palladium monosilicide (Cmcm) by r2SCAN → volume 15 Å³ per atom; vs expt.: PdSi (Pnma): volume 14.51 Å³/atom (diffraction)
W4AlC2As (P-6m2) by MACE-MPA-0 (machine-learned potential) (remark: doubtful: the cell is unstable against strain in DFT) → bulk modulus 202 GPa
Zr-Au-Cu-Al compound ZrAuCuAl (F-43m), on the lattice of ZrNiCuAl by rSCAN → density of states within about 0.2 eV of the Fermi level 0.309 states/eV per atom
titanium(I) fluoride (R-3m), at 1.5 GPa by PBEsol+DMFT → computed band gap 0.0 eV
SnTeSe4 (C2/m) by r²SCAN+D3(BJ) → density 5.766 g/cm³, mean distance to the nearest neighbour 2.738 Å, lattice constant a 14.11 Å, lattice constant b 3.885 Å, lattice constant c 6.713 Å, β of the conventional cell 118.4 °
Ga3Al5P8 (gallium aluminum phosphide) (R3m) by r²SCAN+rVV10 (remark: doubtful: it includes the strain energy of another functional's geometry) → formation energy -0.6 eV per atom
Ba3Ti2S7 (barium titanium sulfide) (I4/mmm), at 2 GPa by PBEsol → volume 23 Å³ per atom
Ta-V-Rh compound Ta3VRh4 (I4/mmm) by PBEsol → formation energy -0.4 eV per atom
SrAgGaGe2 (strontium silver gallium germanide) (I-4m2) by r2SCAN (remark: without LO-TO splitting) → highest zone-center phonon 232 cm⁻¹
In7As2Sb5 (R3m), +0.75% uniaxial strain along [11-20] by PBEsol → mean transverse strain -0.236 %
Ag2SrSnCl6 (R3) by r2SCAN (remark: doubtful) → hole mass (harmonic mean over directions) 1.634 m_e
Ir-Pt-Cu compound IrPtCu (P4/nmm) by r²SCAN-L → volume 14 Å³ per atom
W2TiS5Te (Cm) by r²SCAN+D3(BJ) → volume 20 Å³ per atom
SiSn (P-6m2), at 1 GPa by LDA → volume 26 Å³ per atom
MnO (Cmc21), -3% biaxial strain in the (001) plane by PBEsol+SOC → computed band gap 0.0 eV; vs expt.: unstrained MnO (Fm-3m): band gap 3.6 eV (298 K)
Co-Ti-Fe compound Co4Ti3Fe (Im-3m) by PET-OMat-S (machine-learned potential) → lowest optical phonon at the zone centre (negative if imaginary) 117.4 cm⁻¹